{"compound": "Co4AlSi3Ge4", "space_group": "I-42m", "method": "DFT (LDA)", "remark": "doubtful: it includes the strain energy of another functional's geometry", "mixing energy relative to CoSiGe and CoAlGe in the P4/nmm structure [meV per atom]": -4.658}
{"compound": "GaTe", "space_group": "R-3m", "method": "rVV10", "remark": "doubtful: it relaxed to a cell whose proportions differ from the given one's by over 8%", "incompressibility [GPa]": 27, "observed": "GaTe (C2/m): bulk modulus = 36.1 GPa (high-pressure diffraction)"}
{"compound": "La5SnTe4", "space_group": "I4/m", "system": "(110) slab, 14.4 Å film", "method": "DFT (r2SCAN)", "average DOS within approximately ±0.2 eV of the Fermi level [states/eV per atom]": 0.572}
{"compound": "HfTiCr6C4N4", "space_group": "P-1", "method": "HSEsol", "average DOS within approximately ±0.4 eV of the Fermi level [states/eV per atom]": 0.217, "mixing energy relative to HfCr3C2N2 and TiCr3C2N2 in the C2/m structure [meV per atom]": 9.920}
{"compound": "InGaAl2P2Sb2", "space_group": "Cm", "system": "(010) slab, 6.2 Å film", "method": "DFT (r2SCAN)", "average nearest-neighbor distance [angstrom]": 2.458, "extent of the slab's atomic coordinates along the surface normal [angstrom]": 5.039, "shortest interatomic distance d_min [angstrom]": 2.315}
{"compound": "HfNbSe3Te", "space_group": "Pm", "method": "r²SCAN+rVV10", "incompressibility [GPa]": 37}
{"compound": "ScMnRuSi2", "space_group": "I-4m2", "method": "DFT (PBEsol)", "lowest Γ-point phonon frequency excluding acoustic modes (imaginary reported as negative) [cm⁻¹]": 165.4}
{"compound": "WP2", "space_group": "Cmc21", "method": "PET-OMAD-S (machine-learned potential)", "volume per atom [Å3/atom]": 14.5, "observed": "volume = 14.64 Å³/atom (diffraction)"}
{"compound": "Ca3MgO4", "space_group": "P4/mmm", "system": "neutral Ca vacancy (site 2 of 2), 32-atom cell", "method": "revTPSS", "net spin magnetization integrated over the cell [μ_B]": 1.939, "maximum spin magnetic moment on a single atom [μ_B]": 0.492}
{"compound": "Fr2BeSe2", "space_group": "Ibam", "system": "Al substituting for Be, 1 in 6", "method": "DFT (r2SCAN)", "cell parameter a [angstrom]": 8.001, "unit-cell edge length b [angstrom]": 14.68, "c [angstrom]": 6.339, "⟨dNN⟩ (dopant site, 4-fold coordination) [angstrom]": 2.405, "relative change in volume per atom [%]": 6.481}
{"compound": "Mg2SnZnO4", "space_group": "Pm", "method": "MGGAC", "computed max. energy gap near EF [eV]": 1.674, "computed energy separation between the highest filled and lowest empty states [eV]": 1.674}
{"compound": "Mg3Ga13", "space_group": "Amm2", "system": "neutral gallium vacancy (site 1 of 7), 32-atom cell, Mg-rich", "method": "DFT (LDA)", "remark": "doubtful: it includes the strain energy of another functional's geometry", "ΔEf [eV]": 0.48}
{"compound": "ZnBi2F12", "system": "oxygen on the fluorine site (site 2 of 6) in a sheet, 8.33% O", "method": "DFT (PBEsol)", "remark": "doubtful", "ionization energy [eV]": 9.65}
{"compound": "Zr4NbZn5", "space_group": "P4/mmm", "method": "optB88-vdW", "computed energy gap [eV]": 0.00}
{"compound": "Ti2CoNi2Si10", "space_group": "R-3m", "system": "neutral silicon vacancy (next to 3 Ni, 6 Si and 1 Ti), 45-atom cell, from the pure elements", "method": "DFT (PBEsol)", "ΔEf [eV]": 1.93}
{"compound": "Mg5In6Ga", "space_group": "Immm", "system": "(001) slab, 6.7 Å film", "method": "DFT (PBEsol)", "surface energy σ [J/m^2]": 0.70}